{"compound": "SrAs4O6Br2", "space_group": "I4/mmm", "method": "SevenNet-0 (machine-learned potential)", "remark": "doubtful: it includes the strain energy of another functional's geometry", "heat of formation [eV/atom]": -1.14}
{"compound": "ScAgZnAl", "space_group": "F-43m", "system": "on the lattice of ScCuZnAl", "method": "LDA", "electronic density of states near the Fermi level (within about 0.2 eV) [states/eV per atom]": 0.275, "mean Fermi velocity ⟨vF⟩ [10⁵ m/s]": 8.205}
{"compound": "SnMoS4", "system": "atomically thin sheet, +1.6% in-plane biaxial strain", "method": "PBEsol", "VBM depth below vacuum [eV]": 5.96}
{"compound": "Hf4ZnC3", "space_group": "P63/mmc", "method": "OFR2", "remark": "doubtful: it includes the strain energy of another functional's geometry", "heat of formation [eV/atom]": -0.91}
{"compound": "MnFe4Pt3Pd4", "space_group": "Pmmm", "system": "+1.5% [100]/[010] shear strain", "method": "r2SCAN", "remark": "not the ground state", "electronic density of states near the Fermi level (within about 0.4 eV) [states/eV per atom]": 0.650, "degree of spin polarisation around EF [%]": -49.97, "largest local spin magnetic moment μ_spin [Bohr magnetons]": 3.958}
{"compound": "ScTiPbN", "space_group": "P63mc", "method": "PBEsol", "remark": "doubtful", "relative energy vs. the P-3m1 ordering with 0% heteroatomic pairs [meV/atom]": 12.60}
{"compound": "Li3AuTe2", "space_group": "I4132", "method": "SevenNet-0 (machine-learned potential)", "remark": "without LO-TO splitting", "ω_max(Γ) [cm^-1]": 259}
{"compound": "SrAu3Ga2", "space_group": "P6/mmm", "method": "AM05", "average volume per atom [Å^3/atom]": 20.3}
{"compound": "Sr3Bi2Se6", "space_group": "R-3m", "method": "vdW-DF2", "remark": "doubtful: it includes the strain energy of another functional's geometry", "heat of formation [eV/atom]": -1.41}
{"compound": "YAgCuSn", "space_group": "F-43m", "method": "MACE-MPA-0 (machine-learned potential)", "G_VRH [GPa]": 14.23, "polycrystalline Young's modulus (Hill) [GPa]": 40.27, "elastic constant C11 [GPa]": 91.53, "elastic constant C12 [GPa]": 72.64, "elastic constant C44 [GPa]": 18.73, "Poisson's ratio νH in the Hill approximation": 0.415}
{"compound": "YV2Ru3", "space_group": "P4/mmm", "system": "under 12 GPa", "method": "LDA", "calculated band-gap energy [eV]": 0.00}
{"compound": "orthorhombic CaVO3", "system": "under 2 GPa", "method": "MACE-MPA-0 (machine-learned potential)", "average volume per atom [Å^3/atom]": 11.2}
{"compound": "RbHgTlCl6", "space_group": "P312", "method": "r2SCAN+SOC", "electron band mass [mₑ]": 0.86}
{"compound": "Hf4ZrSSe9", "space_group": "P3m1", "method": "HSE06+D3(BJ)", "electron band mass [mₑ]": 0.54}
{"compound": "Sn4GePb3", "space_group": "P3m1", "method": "MACE-MPA-0 (machine-learned potential)", "G_VRH [GPa]": 10.29, "polycrystalline Young's modulus (Hill) [GPa]": 27.98, "elastic constant C11 [GPa]": 46.42, "elastic constant C12 [GPa]": 26.84, "elastic constant C13 [GPa]": 25.42, "elastic constant C33 [GPa]": 50.83}
{"compound": "ordered WSe1.25S0.75", "space_group": "Cm", "system": "uniaxial [010] strain of +1.5%", "method": "rev-vdW-DF2", "calculated smallest valence-to-conduction band gap at the same k-point [eV]": 1.339}
{"compound": "HfPd6Ag", "space_group": "Amm2", "method": "PET-OMat-S (machine-learned potential)", "average volume per atom [Å^3/atom]": 16.1}
{"compound": "SrMgAl3", "space_group": "I-4m2", "method": "SevenNet-0 (machine-learned potential)", "bulk modulus [GPa]": 42}
{"compound": "C16H6N4O4", "space_group": "P21", "system": "under 3 GPa", "method": "rVV10", "remark": "without LO-TO splitting", "ω_max(Γ) [cm^-1]": 3251}
{"compound": "Heusler Co2FeSi", "method": "PBEsol", "electronic density of states near the Fermi level (within about 0.4 eV) [states/eV per atom]": 1.183, "degree of spin polarisation around EF [%]": -68.64, "largest local spin magnetic moment μ_spin [Bohr magnetons]": 2.651, "observed": "ordered moment 2.6 μB (L2_1 full Heusler, for Fe, 300 K, XMCD at L2)"}
{"compound": "A15 V3Co", "system": "uniaxial [110] strain of +1%", "method": "r2SCAN", "E_strain [meV/atom]": 1.065, "uniaxial stress σ (positive in tension) [GPa]": 2.764}
{"compound": "KNa2AgO2", "space_group": "I4/mmm", "method": "MACE-MPA-0 (machine-learned potential)", "average volume per atom [Å^3/atom]": 18.5}
{"compound": "MgZn2WN4", "space_group": "I-42m", "method": "PET-MAD-S 1.6 (machine-learned potential)", "remark": "without LO-TO splitting", "ω_max(Γ) [cm^-1]": 843}
{"compound": "TiSiO4", "space_group": "Pmmm", "method": "rigid-ion Morse (force field)", "remark": "without LO-TO splitting", "ω_max(Γ) [cm^-1]": 970}